DFT (PBEsol) gives In3GaSb2P2 (Cmm2, No. 35) (at 1 GPa) (remark: without LO-TO splitting) a top zone-centre optical mode of 302 cm^-1.
DFT (PBE) gives TiAl (P-6m2, No. 187) (remark: without LO-TO splitting) a top zone-centre optical mode of 336 cm^-1.
MEAM (force field) predicts that Co7Ni (Pmm2, No. 25) (remark: without LO-TO splitting) has a top zone-centre optical mode of 295 cm^-1.
DFT (PBE) predicts that MgGa2P2 (P63/mmc) (remark: without LO-TO splitting) has a top zone-centre optical mode of 309 cm^-1.
PET-OMat-S (machine-learned potential) gives Al3PAs2 (Imm2, No. 44) (remark: without LO-TO splitting) a top zone-centre optical mode of 409 cm^-1.
SevenNet-0 (machine-learned potential) predicts that K3LiCr2O8 (P-3m1, No. 164) (remark: without LO-TO splitting) has a top zone-centre optical mode of 962 cm^-1.
PET-OMat-S (machine-learned potential) gives Sr2Cu2SiGe (Pmm2, No. 25) (remark: without LO-TO splitting) a top zone-centre optical mode of 295 cm^-1.
As measured, unstrained NaCO2 (P21/c) has a highest zone-centre phonon of 1643 cm⁻¹ (Raman microprobe). DFT (PBEsol) gives natroxalate (NaCO2) (-1% uniaxial strain along [010]) (remark: without LO-TO splitting) a top zone-centre optical mode of 1642 cm^-1.
PET-OMat-S (machine-learned potential) predicts that cubic Laves phase LuAl2 (Fd-3m) (on the lattice of ScAl2) (remark: without LO-TO splitting) has a top zone-centre optical mode of 460 cm^-1.
DFT (PBEsol) predicts that Na3Ag3O2I2 (P-4m2, No. 115) (remark: without LO-TO splitting) has a top zone-centre optical mode of 396 cm^-1.
MACE-MPA-0 (machine-learned potential) predicts that Pd2CoPtGe4 (Pm) (remark: without LO-TO splitting) has a top zone-centre optical mode of 233 cm^-1.
DFT (PBEsol) gives Ba2TiSnO6 (Fm-3m, No. 225) (remark: without LO-TO splitting) a top zone-centre optical mode of 750 cm^-1.
DFT (PBEsol) predicts that CuAlSSe (Pmm2) (remark: without LO-TO splitting) has a top zone-centre optical mode of 420 cm^-1.
r2SCAN meta-GGA gives delta-TiCu (P4/mmm) (+1.2% uniaxial strain along [100]) (remark: without LO-TO splitting) a top zone-centre optical mode of 241 cm^-1.
DFT (PBE) predicts that a freestanding sheet of Ga2TeSe (+0.5% biaxial strain in its plane) (remark: without LO-TO splitting) has a top zone-centre optical mode of 282 cm^-1.
GFN1-xTB (tight binding) gives PbSi2N4 (Pm, No. 6) (remark: without LO-TO splitting) a top zone-centre optical mode of 860 cm^-1.
PET-OMat-S (machine-learned potential) gives RuSi2 (Fm-3m, No. 225) (remark: without LO-TO splitting) a top zone-centre optical mode of 290 cm^-1.
PET-OMat-S (machine-learned potential) gives Co2RuSi6 (P-3m1, No. 164) (remark: without LO-TO splitting) a top zone-centre optical mode of 356 cm^-1.
DFT (PBEsol) predicts that Al2AsSb (Pmn2_1, No. 31) (on the lattice of Ga2AsSb) (remark: without LO-TO splitting) has a top zone-centre optical mode of 365 cm^-1.
PET-OMat-S (machine-learned potential) predicts that Ta5NbN6 (Cm, No. 8) (remark: without LO-TO splitting) has a top zone-centre optical mode of 669 cm^-1.
optB88-vdW gives WMoTe4 (P-6m2, No. 187) (remark: without LO-TO splitting) a top zone-centre optical mode of 272 cm^-1.
DFT (PBEsol) predicts that TaVSe5 (Cmmm, No. 65) (remark: without LO-TO splitting) has a top zone-centre optical mode of 332 cm^-1.
DFT (PBEsol) gives In3PAs2 (I-4m2, No. 119) (-1.5% biaxial strain in the (001) plane) (remark: without LO-TO splitting) a top zone-centre optical mode of 304 cm^-1.
SevenNet-l3i5+D3(BJ) (machine-learned potential) predicts that Ga4TeSe3 (P3m1) (+2.4% uniaxial strain along [11-20], other dimensions held) (remark: without LO-TO splitting) has a top zone-centre optical mode of 268 cm^-1.